Al2In2NP3 in Pmm2, As_P center (site 1 of 2), site fraction 1/12 by HSE06 → theoretical largest energy gap near the Fermi level 0.781 eV, theoretical highest occupied to lowest unoccupied eigenvalue gap 0.781 eV
AsCaFRu in P4/nmm by PET-MAD-S 1.6 (machine-learned potential) → mean atomic volume 16.7 A^3/atom
ordered Cd0.4Zn0.6S0.2Te0.8(11-20) surface in R3m, 8.6 Å thick by r2SCAN → surface energy per unit area 0.18 J/m^2
Co2CuSn4(10-11) surface in R-3m, 10.5 Å thick by PBEsol+DMFT → largest lasting magnetic moment of any d shell in the paramagnetic regime 0.357 Bohr magnetons, largest instantaneous d-electron local moment 1.409 Bohr magnetons, effective mass enhancement 1.359
Ruddlesden-Popper Ba2O4Sn in I4/mmm, C_O center (next to 1 Sn), C doping level: 12.5% by HSE06 → theoretical largest energy gap near the Fermi level 1.710 eV, theoretical highest occupied to lowest unoccupied eigenvalue gap 1.710 eV, total spin moment ms of the cell 2 Bohr magnetons, largest atomic spin magnetic moment 1.210 Bohr magnetons
CdHgZn5Te7 in R3m, neutral Hg-on-Zn antisite (site 1 of 5), 42-atom cell, from the pure elements by HSE06 (remark: doubtful: it includes the strain energy of another functional's geometry) → formation energy 0.71 eV
beta-SiZr, Cd_Zr center, Cd doping level: 8.33% by LDA → density of electronic states g(E) within roughly 0.4 eV on either side of the Fermi level 0.405 states/eV per atom
RbCl2 in I4/mmm, (100) surface, 6.7 Å film by r2SCAN → surface energy per unit area 0.33 J/m^2
β′-MoO3, Rh_Mo center (site 2 of 2), site fraction 1/8 by HSE06 (remark: doubtful: the cell isn't fully relaxed) → theoretical largest energy gap near the Fermi level 2.067 eV, theoretical highest occupied to lowest unoccupied eigenvalue gap 2.067 eV, total spin moment ms of the cell 3 Bohr magnetons, largest atomic spin magnetic moment 0.880 Bohr magnetons; vs lab value: undoped MoO3 (orthorhombic alpha-MoO3, Pnma): band gap 3.2 eV
CGe4Si11 in Cm, neutral V_Ge center (site 2 of 4), calculated in a cell of 32 atoms by HISS → density of electronic states g(E) within roughly 0.4 eV on either side of the Fermi level 0.109 states/eV per atom
AgC2GaV4(11-20) surface in P-6m2, 4.3 Å thick by WC (remark: doubtful: it includes the strain energy of another functional's geometry) → surface energy per unit area 2.77 J/m^2
Ni5Sb2 in P-1 by LDA → density of electronic states g(E) within roughly 0.4 eV on either side of the Fermi level 0.773 states/eV per atom
ordered Hf2.5Zr1.5N in C2/c, neutral V_Zr center (13-fold site), calculated in a cell of 40 atoms by PBEsol → density of electronic states g(E) within roughly 0.4 eV on either side of the Fermi level 0.870 states/eV per atom
ordered CaZn2Ge0.5Si1.5 in P-4m2, neutral V_Zn center (site 1 of 3), calculated in a cell of 30 atoms by PBEsol → density of electronic states g(E) within roughly 0.4 eV on either side of the Fermi level 0.245 states/eV per atom
Mg2Pt9Ag in P4/mmm, In substituting for Mg, 1 in 8 by r2SCAN → unit-cell edge length a 3.946 angstrom, c-axis length 11.87 angstrom, average distance from the impurity site to the 12 nearest atoms 2.809 angstrom, per-atom volume change ΔV/V0 0.573 %
Cl2Ni in P63mc, nanosheet, thickness 1 layer by rVV10 → directionally averaged hole effective mass (harmonic mean) 0.885 m_0, largest atomic spin magnetic moment 1.490 Bohr magnetons
TiTa3Mo4 in P4/mmm, Hf substituting for Ta (site 2 of 3), 1 in 12 by BEEF-vdW → density of electronic states g(E) within roughly 0.4 eV on either side of the Fermi level 1.116 states/eV per atom
GaGeInTe3 in Fmm2 by HISS → mean atomic volume 27.8 A^3/atom
OSSi2Sr6 in C2/m by LDA (remark: doubtful: it includes the strain energy of another functional's geometry) → excess enthalpy over a mechanical mixture of Imma Sr3SiO and Imma Sr3SiS 26.13 meV atom⁻¹
ScTi3 in Pmmn, (001) surface, 15.7 Å film by GAM (remark: doubtful: it includes the strain energy of another functional's geometry) → surface energy per unit area 2.07 J/m^2
FeLa2LiO6 in R-3, K_La center, site fraction 1/8 by HSE06 (remark: not the ground state) → theoretical largest energy gap near the Fermi level 1.925 eV, theoretical highest occupied to lowest unoccupied eigenvalue gap 0.000 eV, total spin moment ms of the cell 14 Bohr magnetons, largest atomic spin magnetic moment 2.700 Bohr magnetons
Pt4SeS5Te2 in P1 by BEEF-vdW → theoretical VBM–CBM gap 0.00 eV
Ag2HgS2Se2Si in C2, Br_S center, site fraction 1/8 by LDA → theoretical highest occupied to lowest unoccupied eigenvalue gap 0.000 eV
CaSnO3, (110) film, about 12 Å thick (on the ordered crystal's own axes), with Ba for the outermost Ca by r2SCAN (remark: doubtful: the cells may differ in a second way, such as a distortion that only some of them made, so their differences needn't come from the stated change) → ionization energy 4.45 eV
CoNi3Pt3, slab model of the (010) surface, ca. 7 Å thick, in the ordered crystal's own setting, outermost Pt sites occupied by Pd by BLYP → work function φ 4.55 eV
AsGa6N2P3 in P3m1, neutral V_P center (site 1 of 3), 36 atoms per supercell, pure elements as reference by HSE06 (remark: doubtful: it includes the strain energy of another functional's geometry) → formation energy 3.09 eV
ordered Ga0.5Al0.5P(11-20) surface in R-3m, 5.8 Å thick by r2SCAN → E_vac − E_CBM 4.83 eV
YZr11 in P6/mmm, neutral V_Zr center (next to 12 Zr), calculated in a cell of 36 atoms by r²SCAN+SOC → density of electronic states g(E) within roughly 0.4 eV on either side of the Fermi level 1.170 states/eV per atom
AlPtU(10-10) surface in P-62m, 17.8 Å thick by r2SCAN → magnetic moment per atom 0.79 μB/atom
Ag2La5Zn in I4/mcm, neutral V_La center (14-fold site), calculated in a cell of 32 atoms by r2SCAN → mean outward NN displacement Δr around the defect -0.064 angstrom, maximum atomic displacement in the host lattice 0.215 angstrom
B2Nb3 in P4/mbm, Au_Nb center (6-fold site), site fraction 1/18 by PBEsol → ΔE_sub 3.81 eV
Ge2LaNi(110) surface in Pnma, 9.0 Å thick by vdW-DF3-opt2 → work function φ 3.94 eV